First-principles data

According to HSE06 hybrid DFT, YbNi4Cd (F-43m) (remark: doubtful) has a spin polarization around the Fermi energy of -58.61 %. At the HSE06 hybrid DFT level, a neutral missing indium atom in TlSe-type In0.5Ga0.5Se (calculated in a cell of 32 atoms) (remark: doubtful: a reported test of magnetic order or of stability may not show what is said of it) shows a density of states within about 0.4 eV of the Fermi energy of 0.201 states/eV per atom. At the rev-vdW-DF2 level, a copper-on-cobalt substitution in Al1 Co2 Si2 (P-3m1) (1/12 substitution) shows a density of states within about 0.4 eV of the Fermi energy of 0.278 states/eV per atom. At the HISS level, a phosphorus-on-sulfur substitution in ordered Cs2S0.5Se0.5 (R-3m) (1/4 substitution) shows a theoretical largest energy gap near the Fermi level of 1.732 eV, a theoretical energy separation between the highest filled and lowest empty states of 1.732 eV, a total spin moment m_s of the cell of 1 μ_B and a largest local magnetic moment (spin contribution) of 0.770 μ_B. At the r2SCAN+rVV10 level, the (010) surface of Ca2AlTaO6 (P21/c) (10.8 Å film) shows a surface energy σ of 1.9 J/m². At the Hartree-Fock level, a neutral zinc-on-gallium antisite defect in Al1 Ga1 N4 Zn3 (Cc) (calculated in a cell of 36 atoms) shows a total spin moment m_s of the cell of 1 μ_B and a largest local magnetic moment (spin contribution) of 0.677 μ_B. According to r2SCAN meta-GGA, a Co3 Ir1 Ni2(11-20) slab (P3m1) (6.4 Å thick layer) has an E_vac − E_F of 4.5 eV. At the r2SCAN meta-GGA level, CuNb2O6 (P-1) (remark: not the ground state) shows a volume of 12 Å³ per atom. In the lab, CuNb2O6 (Pbcn) shows a volume of 11.26 Å³/atom (diffraction). At the optB88-vdW level, a neutral N interstitial in Y6ScAlN8 (R-3m) (48-atom cell, from the pure elements) (remark: doubtful: it includes the strain energy of another functional's geometry) shows a defect formation energy of 1.2 eV. At the DFT (PBEsol) level, a neutral nickel-on-germanium antisite defect in Ge2 Ni4 Si2 Zr3 (C2/m) (vs. pure elements, 33 atoms/cell) (remark: doubtful: it relaxed to a cell whose proportions differ from the given one's by over 8%) shows a defect formation energy of 1.5 eV. At the HSE06 hybrid DFT level, a neutral selenium-on-bismuth antisite defect in Bi2 Mn1 Se4 (I4_1/amd) (calculated in a cell of 28 atoms) (remark: doubtful) shows a theoretical largest energy gap near the Fermi level of 0.421 eV and a total spin moment m_s of the cell of 1 μ_B. According to HSE06 hybrid DFT, B1 C4 Cu1 N4 (P-43m) has a theoretical largest energy gap near the Fermi level of 4.827 eV and a theoretical energy separation between the highest filled and lowest empty states of 4.827 eV. According to PET-OMat-S (machine-learned potential), a Mg1 Sb2 Zr1(10-10) slab (P-3m1) (3.5 Å thick layer) has a surface energy σ of 0.8 J/m². According to DFT (PBEsol), a neutral missing gold atom (site 3 of 3) in Au3 Pd1 (Pmm2) (supercell of 32 atoms, under palladium-rich conditions) has a defect formation energy of 1.0 eV. At the HSE06 hybrid DFT level, a neutral missing palladium atom (13-fold site) in Pd8 S1 Si2 (P-1) (calculated in a cell of 33 atoms) shows a density of states within about 0.4 eV of the Fermi energy of 0.301 states/eV per atom. At the r2SCAN meta-GGA level, Au2 Ca1 Cl2 O4 Sr3 (Pm) shows a ΔH_mix relative to Ca2AuO2Cl (R-3m) and Sr2AuO2Cl (R-3m) of 7.360 meV per atom.